DFT results

Crystal & Space group & System & Method & Remark & Result & expt. \\
\hline
BiCrCl6 & C2 & 120° spiral magnetic order & HISS & - & net magnetic moment μ 0.00 μ_B/atom & - \\
cubic Laves phase NbCo2 & - & - & PET-OMat-S (machine-learned potential) & - & compression modulus 202 GPa & - \\
Tl2NiCl5 & I4mm & - & r2SCAN+SOC & - & largest local spin magnetic moment μ_spin 0.839 μ_B; maximum absolute site-resolved orbital moment m_orb 0.020 μ_B & - \\
HfRhCuZn & I-4m2 & - & PBEsol & - & N(E) within ~0.2 eV of EF 0.412 states/eV per atom; average vF 2.474 10⁵ m/s & - \\
ZnAl2SnN4 & Cm & - & WC & - & CBM effective mass 0.20 m_0 & - \\
AsGaO2S & P4mm & - & PBEsol & without LO-TO splitting & highest-frequency Γ mode without LO–TO splitting 593 cm^-1 & - \\
Pt6Mn5Cu & C2/m & - & r2SCAN & not the ground state & heat of formation -0.48 eV per atom & - \\
Al4Bi2SeS & I-4m2 & - & rev-vdW-DF2 & doubtful: it includes the strain energy of another functional's geometry & heat of formation -0.21 eV per atom & - \\
β-GaS & P6_3/mmc & - & CHGNet 0.3.0+D3(BJ) (machine-learned potential) & doubtful: it relaxed to a cell whose proportions differ from the given one's by over 8% & mean atomic volume 20.7 Å³ per atom & volume = 21.57 Å³/atom (diffraction) \\
K2YBiS4 & P2/m & - & PBEsol & - & CBM effective mass 0.40 m_0 & - \\
BaSrPdAg3Ga4 & I2_12_12_1 & +4.5% [001] uniaxial strain, lateral dimensions fixed & HSE06 & - & theoretical band gap Eg 0.00 eV & - \\
N & R-3c & - & rev-vdW-DF2 & - & mean atomic volume 20.4 Å³ per atom & - \\
ZnInSiN3 & Cc & on the lattice of ZnInGeN3 & PBEsol & - & CBM effective mass 0.19 m_0 & - \\
Mg4IrPtAl2 & P-6m2 & +2% equibiaxial strain in (0001) & HSEsol & - & N(E) within ~0.2 eV of EF 0.367 states/eV per atom & - \\
Sr5Ge3O8 & I4mm & - & LDA & - & hole eff. mass (directional harmonic avg.) 1.204 m_0 & - \\
ZnNi5 & P-62m & on the lattice of MgNi5 & PBEsol & - & net magnetic moment μ 0.33 μ_B/atom & - \\
infinite-layer SrCuO2 & - & uniaxial strain ε = +1.5% along [001] & PBEsol+DMFT & - & largest local d moment surviving at long times in the paramagnet 0.163 μ_B; maximum equal-time d-shell moment 0.750 μ_B; ratio of the quasiparticle effective mass to the band mass 1.601 & - \\
TiNiAgAl & F-43m & - & LDA & - & N(E) within ~0.2 eV of EF 0.504 states/eV per atom; average vF 2.189 10⁵ m/s & - \\
NaLiZrF6 & P312 & - & PET-OMat-S (machine-learned potential) & without LO-TO splitting & highest-frequency Γ mode without LO–TO splitting 556 cm^-1 & - \\
Sr2In6Cd & P-3m1 & - & WC & - & mean atomic volume 27.4 Å³ per atom & - \\
Ir2Co2PtAl5 & C2/m & - & v2-sregTM & - & N(E) within ~0.2 eV of EF 0.325 states/eV per atom & - \\
Cs3SbO4 & Imm2 & - & HLE16 & doubtful & hole eff. mass (directional harmonic avg.) 7.199 m_0 & - \\
LuY5Bi6 & C2/m & - & PET-OMAD-S (machine-learned potential) & - & GH 27.39 GPa; Young's modulus (Voigt–Reuss–Hill average) 70.69 GPa; ν_VRH 0.290; longitudinal sound velocity vl (polycrystalline) 3.289 km s⁻¹; vt (polycrystal) 1.788 km s⁻¹; Debye temperature from elastic wave velocities 190.6 K & - \\
Fe14CoPt & I4/mmm & - & EAM (force field) & - & mean atomic volume 11.6 Å³ per atom & - \\